crystal & symmetry & system & method & remark & result & measured \\
\hline
In3GaTe4 & I422 & - & r2SCAN meta-GGA & - & lattice parameter along the a axis 8.472 Å; lattice parameter c 7.184 Å; crystallographic density D$_{x}$ 5.956 g/cm3; nearest-neighbor distance averaged over all atoms 3.018 Å; shortest center-to-vertex distance in the Te coordination polyhedron 2.830 Å; maximum distance from Te to its first-shell neighbors 2.830 Å & - \\
Pd$_{4}$Ni$_{3}$ & R$\bar{3}$m, No. 166 & +2% (0001) biaxial strain & DFT (PBEsol) & - & lattice parameter along the a axis 2.719 Å; lattice parameter c 43.65 Å; crystallographic density D$_{x}$ 10.72 g/cm3; nearest-neighbor distance averaged over all atoms 2.523 Å; shortest center-to-vertex distance in the Ni coordination polyhedron 2.405 Å; maximum distance from Ni to its first-shell neighbors 2.719 Å & - \\
Ta$_{2}$O$_{5}$ & Cmmm, No. 65 & - & DFT-LDA & - & mean atomic volume 13 Å³ per atom & Ta2O5 (Pmmm): volume 12.73 Å³/atom (diffraction) \\
wurtzite ZnO & P63mc & - & DFT (PBE) & - & mean atomic volume 12 Å³ per atom & volume 11.90 Å³/atom (293 K, diffraction) \\
Mo2Se3Te & P-6m2 & P3m1 order with 15% unlike pairs & PBE+D3(BJ) & - & relative energy taking the P3m1 atomic ordering with 6% unlike-species pairs as zero 1.092 meV/atom & - \\
Sc$_{3}$In$_{2}$N$_{5}$ & R$\bar{3}$m, No. 166 & at a pressure of 4 GPa & DFT (PBEsol) & - & orientationally averaged effective hole mass (harmonic average) 0.396 m₀ & - \\
HfZrSe$_{4}$ & P4/mmm, No. 123 & - & DFT (PBE) & - & mean atomic volume 24 Å³ per atom & - \\
Si2GeC & P63mc & +1.5% biaxial strain in the (0001) plane & r2SCAN+SOC & - & N(E$_{F}$) 0.156 states/eV per atom & - \\
In$_{2}$SbBi & P2$_{1}$/m, No. 11 & - & PET-OMAD-S (machine-learned potential) & - & mean atomic volume 28 Å³ per atom & - \\
CsLiZnF$_{4}$ & P4/mmm, No. 123 & at a pressure of 8 GPa & HSE06@PBE & - & theoretical electronic band gap 6.4 eV & - \\
CaC2-type BaO$_{2}$ & - & - & vdW-DF-cx & - & mean atomic volume 16 Å³ per atom & volume 16.33 Å³/atom (diffraction) \\
SiC$_{3}$ & Imm2, No. 44 & - & DFT (PBEsol) & doubtful & theoretical electronic band gap 0.2 eV & - \\
Al$_{2}$NP & Cm, No. 8 & - & DFT-LDA & - & theoretical electronic band gap 0.3 eV & - \\
AlGa$_{3}$O$_{6}$ & R3, No. 146 & +3% (0001) biaxial strain & DFT (PBE) & without LO-TO splitting & highest Γ-point phonon frequency 623 cm^-1 & - \\
Ba3ZrTi2O9 & Pmm2 & at 1.5 GPa & r2SCAN meta-GGA & - & maximum distance from Ba to its first-shell neighbors 2.987 Å; volume change -1.026 % & - \\
TaRu$_{11}$ & R32, No. 155 & - & PET-MAD-S 1.6 (machine-learned potential) & - & heat of formation -0.1 eV per atom & - \\
NbW$_{3}$S$_{6}$Se$_{2}$ & P3m1, No. 156 & - & DFT (PBE) & - & electronic DOS in a window of about ±0.4 eV centered on the Fermi energy 0.198 states/eV per atom & - \\
C3Si5 & Cmm2 & - & DFT (PBEsol) & - & electronic DOS in a window of about ±0.2 eV centered on the Fermi energy 0.345 states/eV per atom & - \\
SnSi$_{2}$CO$_{8}$ & P$\bar{4}$m2, No. 115 & - & DFT-LDA & - & frequency of the lowest Γ-point optical mode (negative values denote imaginary frequencies) -185.9 cm^-1 & - \\
simple cubic Sb & - & - & DFT-LDA & doubtful & electronic DOS in a window of about ±0.2 eV centered on the Fermi energy 0.513 states/eV per atom & - \\
Rb$_{2}$Fe$_{3}$ZrF$_{12}$ & C2/m, No. 12 & - & PBE+U & - & lattice parameter along the a axis 13.01 Å; b-axis lattice constant 7.528 Å; lattice parameter c 7.914 Å; conventional unit cell angle β 123.2 degrees & - \\
RuWO$_{5}$ & I4mm, No. 107 & at a pressure of 1.5 GPa & DFT (PBE) & - & electronic DOS in a window of about ±0.2 eV centered on the Fermi energy 0.556 states/eV per atom; spin polarization near the Fermi level -15.18 %; max. atomic spin moment m$_{s}$ 0.614 μ_B & - \\
CuC$_{2}$N$_{2}$S$_{2}$ & P$\bar{1}$, No. 2 & +1% (010) biaxial strain & PBE+D3(BJ) & - & maximum distance from C to its first-shell neighbors 1.182 Å; out-of-plane strain ε$_{⊥}$ for the (010) orientation -0.362 % & - \\
PbSnTe$_{2}$ & R$\bar{3}$m, No. 166 & - & DFT (PBE) & doubtful & orientationally averaged effective hole mass (harmonic average) 0.080 m₀ & Pb0.50Sn0.50Te (alloy): hole mass 0.385 m_e (4.5e+20 carriers per cm³, 77 K, electric susceptibility mass, p-type, infrared reflectivity) \\